Calculated properties

| Compound | Space group | Case | Functional | Remark | Result | measured |
|---|---|---|---|---|---|---|
| TiAgZn | P-6m2, #187 | - | hybrid DFT (HSE06) | - | θ_D from the mean sound velocity 297.6 K | - |
| B2NP | I-42d, #122 | -1% axial strain in the [100] direction | DFT-PBEsol | - | lowest zone-centre optic mode frequency (negative when imaginary) 391.0 1/cm; isotropic average of the lattice thermal conductivity tensor at room temperature 228.1 W/(m·K); κ_ph(300 K) perpendicular to the c axis 236.6 W/(m·K); κ_L along the c axis at room temperature 211.2 W/(m·K); isotopically pure lattice thermal conductivity κ_pure at room temperature, averaged over x, y and z 245.4 W/(m·K) | - |
| HfAu2Al | P63/mmc, #194 | - | HSEsol | - | density of states within about 0.2 eV of the Fermi energy 0.311 states/eV per atom | - |
| HP-Bi2O3 | P31c, #159 | biaxially strained by +1.6% in the (10-10) plane | DFT-PBEsol | - | volume per atom 15.8 Å^3/atom | unstrained Bi2O3 (P-421c): volume = 16.88 Å³/atom (diffraction) |
| Ge2Si | I41/amd, #141 | - | hybrid DFT (HSE06) | - | computed minimum direct band gap 1.083 eV | - |
| TiVInC | P-3m1, #164 | - | DFT-PBEsol | - | enthalpy of formation -0.60 eV/atom | - |
| Mg3BN3 | P63/mmc | at 12 GPa | DFT-PBEsol | - | volume per atom 11.3 Å^3/atom | Mg3BN3 (P63/mmc) at ambient pressure: volume = 12.46 Å³/atom (diffraction) |
| Rb6Au2IBr3 | C2 | on the lattice of Cs6Au2IBr3 | DFT-PBEsol | - | computed minimum direct band gap 3.243 eV | - |
| Li2PbGeCl6 | R3, #146 | - | DFT (r2SCAN) | doubtful | directional harmonic mean hole mass ⟨1/m_h*⟩⁻¹ 5.908 m_0 | - |
| BaSr2Zn3O6 | C2, #5 | P = 4.5 GPa | hybrid DFT (HSE06) | - | computed minimum direct band gap 4.061 eV | - |
| Zr4TiNb3Ge4 | I-42m, #121 | - | vdW-DF2 | - | enthalpy of formation -0.51 eV/atom | - |
| Sb2Se3 | P21/m, #11 | - | hybrid DFT (HSE06) | - | computed minimum direct band gap 0.432 eV | Sb2Se3 (phase not stated): smallest direct gap = 1.17 eV (polycrystal, stoichiometric) |
| Pd3PtGeSi3 | P4mm | - | hybrid DFT (HSE06) | - | computed VBM–CBM gap 0.00 eV | - |
| wolframite-type GaTaO4 | P2/c | - | DFT-PBEsol | - | θ_D from the mean sound velocity 499.7 K | - |
| Cs2AgBiBr6 | Fm-3m, #225 | P = 2 GPa | DFT (r2SCAN) | - | volume per atom 34.1 Å^3/atom | - |
| Pb3S2Cl2 | C2/m, #12 | - | DFT-PBEsol | - | v_t (polycrystal) 1.192 km s⁻¹; θ_D from the mean sound velocity 126.7 K | - |
| InGaBAlP4 | Pm | - | GFN1-xTB (tight binding) | - | volume per atom 20.4 Å^3/atom | - |
| Kr | P63/mmc, #194 | P = 2 GPa | DFT (LDA) | - | lowest zone-centre optic mode frequency (negative when imaginary) 45.05 1/cm | - |
| VRhGe | F-43m, #216 | - | CAM-B3LYP | doubtful: the k-points may have missed a band edge, or a crossing of bands | computed VBM–CBM gap 4.11 eV | - |
| Mn2Ge | P63/mmc | +1% biaxial strain in the (0001) plane | DFT (r2SCAN) | - | out-of-plane strain ε_⊥ for the (0001) orientation -0.171 % | - |
| SrAuSn3 | I4mm | - | DFT (r2SCAN) | - | electrical resistivity at 300 K 32.8 uOhm cm | - |
| BaSr3N4Cl2 | P1, #1 | - | DFT (r2SCAN) | - | volume per atom 20.9 Å^3/atom | - |
| Cu2Al2Te3S | C2, #5 | in the Cu2Ga2Te3S lattice | PET-OMat-S (machine-learned potential) | without LO-TO splitting | highest Γ-point phonon frequency 359 1/cm | - |
| 3R graphite (C) | - | - | DFT (LDA) | - | volume per atom 8.6 Å^3/atom | volume = 8.74 Å³/atom (diffraction) |
| Ni3O8 | R-3 | - | SevenNet-l3i5 (machine-learned potential) | not the ground state | volume per atom 10.5 Å^3/atom | - |
| BaTiP2O8 | P-3m1, #164 | - | r2SCAN+D3(BJ) | doubtful | effective mass of electrons 1.27 m_0 | - |
| BeZnSeTe | Pmm2 | - | PET-MAD-S 1.6 (machine-learned potential) | - | isotropic average of the lattice thermal conductivity tensor at room temperature 19.79 W/(m·K); isotopically pure lattice thermal conductivity κ_pure at room temperature, averaged over x, y and z 21.45 W/(m·K) | - |
| ZrVSe3Te | P3m1, #156 | - | SCAN | doubtful: it includes the strain energy of another functional's geometry | enthalpy of formation -1.05 eV/atom | - |
| Ga5Al3Sb8 | R3m, #160 | - | DFT (LDA) | - | computed VBM–CBM gap 0.17 eV | - |
| MgZn2Hg2Te5 | Imm2 | - | DFT (r2SCAN) | - | computed minimum direct band gap 0.841 eV | - |
| La2YNi2 | Cmmm, #65 | - | DFT (r2SCAN) | - | lowest zone-centre optic mode frequency (negative when imaginary) 64.17 1/cm; electron-phonon coupling constant λ 0.481; electron mean free path λ (300 K) 3.651 nm | - |
| Cs2MnCl5Br | I4mm, #107 | - | r2SCAN+rVV10 | doubtful | effective mass of electrons 0.90 m_0 | - |